Simulation summary

Crystal, Space group, System, expt., Theory, Remark, Result
cubic AsCs2F6Rb, Fm-3m, under uniaxial strain of +0.8% in the [110] direction, -, DFT-r2SCAN, -, min. optical phonon freq. at Γ (imag. as negative) -76.49 cm^-1
orthorhombic SSc3Se2, Immm, under uniaxial strain of +2% in the [001] direction, -, DFT-HSE06, -, min. optical phonon freq. at Γ (imag. as negative) 95.75 cm^-1
tetragonal AgCdNaSiTe4, I-4, -, -, DFT-HSE06, -, min. optical phonon freq. at Γ (imag. as negative) 24.03 cm^-1
orthorhombic Co4Ni, Immm, +1.2% (100) biaxial strain, -, PET-OMat-S (machine-learned potential), -, min. optical phonon freq. at Γ (imag. as negative) 111.0 cm^-1
TiNi5, Cmmm, -, -, DFT-r2SCAN, -, min. optical phonon freq. at Γ (imag. as negative) 184.6 cm^-1
SnFBr, C2/m, at 4 GPa, -, DFT (LDA), -, min. optical phonon freq. at Γ (imag. as negative) 37.03 cm^-1
rutile GeO2, P42/mnm, under uniaxial strain of +1% in the [110] direction, "unstrained GeO2 (P42/mnm): electronic permittivity 4.1 (in the basal plane); unstrained GeO2 (tetragonal, rutile, P42/mnm): refractive index 2.05", DFT-r2SCAN, -, "min. optical phonon freq. at Γ (imag. as negative) 168.8 cm^-1; orientationally averaged electronic relative permittivity εr,∞ 4.022; polarization-averaged long-wavelength refractive index 2.006"
open-framework Si (Si24), Cmcm, [010]–[001] shear strain: +1.12%, -, GFN1-xTB (tight binding), -, min. optical phonon freq. at Γ (imag. as negative) 46.55 cm^-1
cubic MgMn4Zr, F-43m, -, -, DFT-PBEsol, -, min. optical phonon freq. at Γ (imag. as negative) 132.8 cm^-1
tetragonal CMn2, I4/mcm, -, -, DFT-HSE06, doubtful: it relaxed to a cell whose proportions differ from the given one's by over 8%, min. optical phonon freq. at Γ (imag. as negative) -106.0 cm^-1
monoclinic H2Rb2Te, C2/c, +1.6% (100) biaxial strain, -, DFT-PBEsol, -, "min. optical phonon freq. at Γ (imag. as negative) -112.0 cm^-1; orientationally averaged electronic relative permittivity εr,∞ 3.644; polarization-averaged long-wavelength refractive index 1.909"
tetragonal AgI4Tl, I-4, at p = 3 GPa, -, DFT-r2SCAN, -, min. optical phonon freq. at Γ (imag. as negative) 32.56 cm^-1
Cs2KRuH6, Fm-3m, -, -, MACE-MPA-0 (machine-learned potential), -, min. optical phonon freq. at Γ (imag. as negative) 49.44 cm^-1
trigonal Al6AsSb5, P3m1, -, -, DFT-PBEsol, -, min. optical phonon freq. at Γ (imag. as negative) 33.32 cm^-1; direction-averaged lattice contribution to the thermal conductivity at 300 K 26.30 W/(m·K); 300 K lattice thermal conductivity (LTC) transverse to the c axis 28.96 W/(m·K); lattice thermal conductivity (κxx + κyy + κzz)/3 at 300 K with one isotope per element 26.68 W/(m·K)
trigonal GeIn2STe2, P3m1, -, -, SevenNet-0 (machine-learned potential), -, min. optical phonon freq. at Γ (imag. as negative) 29.24 cm^-1
orthorhombic HfO8SiSn2, Cmm2, -, -, DFT-r2SCAN, -, min. optical phonon freq. at Γ (imag. as negative) 100.3 cm^-1; direction-averaged lattice contribution to the thermal conductivity at 300 K 20.13 W/(m·K); lattice thermal conductivity (κxx + κyy + κzz)/3 at 300 K with one isotope per element 20.55 W/(m·K)